Formula; Space group; Functional; Calculated E_gap [eV]; measured
zinc orthosilicate-II; -; HSE06; 4.74; Zn2SiO4 (willemite, R-3): band gap = 5.4 eV
NaLuO2; C2/c, #15; HSE06; 5.63; -
Ca2ZnN2; I4/mmm, #139; HSE06; 1.62; optical gap = 1.6 eV (roughly, an indirect gap, at 300 K, by diffuse reflectance, on a polycrystal)
lead dibromide; P-3m1, #164; DD-RSH-CAM with spin-orbit coupling; 3.54; PbBr2 (Pnma): optical gap = 3.93 eV (8 K, two-photon excitation spectroscopy)
MnBrCl; P3m1, #156; HSE06+D3; 4.71; -
zinc titanium nitride; Pmc2_1, #26; HSE06; 3.45; -
B1 calcium sulphide; -; evGW0; 4.57; band gap = 4.4 eV (indirect)
CsBeBN2; Fmmm; HSE06; 3.11; -
YNb3O3; Pm-3m; r2SCAN; 0.00; -
Mg2ZnI6; P-31m, #162; DD-RSH-CAM with spin-orbit coupling; 4.05; -
BaLaI5; P2_1/m, #11; HSE06; 3.15; -
NaTaTe2; P31m, #157; HSE06; 0.85; -
Ba2PtO; P6_3/mmc, #194; HSE06; 1.68; -
RaAuBi; I4_1md, #109; r2SCAN+rVV10; 0.00; -
NaTaN2; R-3m; HSE06; 2.25; -
niobium oxide trifluoride; Imm2, #44; HSE06+D3; 5.46; -